Calculated properties

crystal, symmetry, case, method, remark, result, observed
yttrium aluminum gallium oxide Y2AlGaO6, R3, -, MACE-MPA-0 (machine-learned potential), without LO-TO splitting, highest Γ-point phonon frequency 638 cm⁻¹, -
Pt, Fm-3m, at 8 GPa, LAK, -, average volume per atom 15.5 A^3/atom, Pt (Fm-3m) at ambient pressure: volume 15.09 Å³/atom (diffraction)
Zr3Ge3N8, R-3m, -, SevenNet-0 (machine-learned potential), -, lowest Γ-point phonon frequency excluding acoustic modes (imaginary reported as negative) 130.1 cm⁻¹, -
TiWO4, Cmmm, -1.2% biaxial strain in the (001) plane, PBE, -, lattice parameter along the a axis 6.596 Å; unit-cell parameter b 6.834 Å; c lattice constant 2.901 Å; density 7.511 g/cc; average nearest-neighbor distance 1.974 Å; minimum distance from W to its nearest neighbors 1.955 Å, -